1. A15 Ta3Pt: GGA-PBEsol formation energy from the elements -0.42 eV/atom
2. 3R-CuCNS, Nb substitutional on Cu, on 1 of 8 sublattice sites: r²SCAN theoretical widest band gap in the vicinity of the Fermi level 0.943 eV, theoretical HOMO-LUMO gap 0.506 eV [experiment: undoped CuCNS (beta, hexagonal (rhombohedral), R3m): band gap 3.6 eV (powder, UV-visible absorption)]
3. Ni2Si [Fm-3m], (111) surface, 15.2 Å film: vdW-DF3-opt1 theoretical band gap Eg 0.00 eV [experiment: bulk Ni2Si (Pnma): band gap 0 eV (metallic, no gap)]
4. Li2O (lithium oxide) [Fm-3m, #225], (311) slab, slab thickness = 5.5 Å: HSE theoretical band gap Eg 3.44 eV [experiment: bulk Li2O (Fm-3m): band gap 8.0 eV]
5. Y3CoTe (yttrium cobalt telluride) [P21/m, #11], (110) slab, slab thickness = 10.4 Å: HSE N(E) within ~0.2 eV of EF 0.625 states/eV per atom
6. YRhZn intermetallic, (10-10) surface slab, ~12 Å thick, indexed on the ordered crystal's axes: GGA-PBEsol a 3.833 angstrom, unit-cell parameter b 7.039 angstrom, average nearest-neighbor distance ⟨dNN⟩ 2.664 angstrom, distance between the outermost atomic planes 10.77 angstrom
7. SrMgCu2 intermetallic [P63/mmc, #194]: SG4 N(E) within ~0.4 eV of EF 0.471 states/eV per atom
8. FeP4 (iron phosphide) [C2221, #20], (010) slab, slab thickness = 10.1 Å: r²SCAN electron affinity (EA) 4.31 eV
9. BaCa2LaAg4 [R-3m], neutral La-on-Ca antisite, 32-atom cell, from the pure elements: MACE-MPA-0 (machine-learned potential) defect formation enthalpy ΔHf 0.29 eV
10. CeCoSi2 (cerium cobalt silicide) [Cmcm, #63], Ga substitutional on Si (3-fold site), on 1 of 16 sublattice sites: HSE (remark: doubtful: it includes the strain energy of another functional's geometry) ΔE_sub 0.59 eV
11. CuSbSe [Pnma, #62]: r²SCAN+D3(BJ) formation energy from the elements -0.13 eV/atom
12. alpha-AgGaO2, Cr substitutional on Ga, x_Cr = 25%: HSE a 3.004 angstrom, c-axis lattice parameter 18.54 angstrom, doped-site bond distance d_avg, averaged over the 6 nearest neighbours 2.000 angstrom, relative variation of the volume per atom -0.005 %